- Cs2Na2HgAs2 (R-3m): LAK mean atomic volume 39 Å^3/atom
- Ag2GaSn (P4/mmm): r2SCAN+SOC mean atomic volume 19 Å^3/atom
- CsAgS (P4/nmm): revTPSS mean atomic volume 28 Å^3/atom
- TiZrCN (R3m): r2SCAN+SOC mean atomic volume 11 Å^3/atom
- beta-MoB (Cmcm): optB88-vdW mean atomic volume 10 Å^3/atom [measured: MoB (I41/amd): volume 10.23 Å³/atom (diffraction)]
- BeZnCd4S6 (Cm): HSE06 mean atomic volume 22 Å^3/atom
- Si7C (P-4m2): PET-OMAD-S (machine-learned potential) mean atomic volume 17 Å^3/atom
- Li2CdSiSe2STe (Cm): r²SCAN mean atomic volume 24 Å^3/atom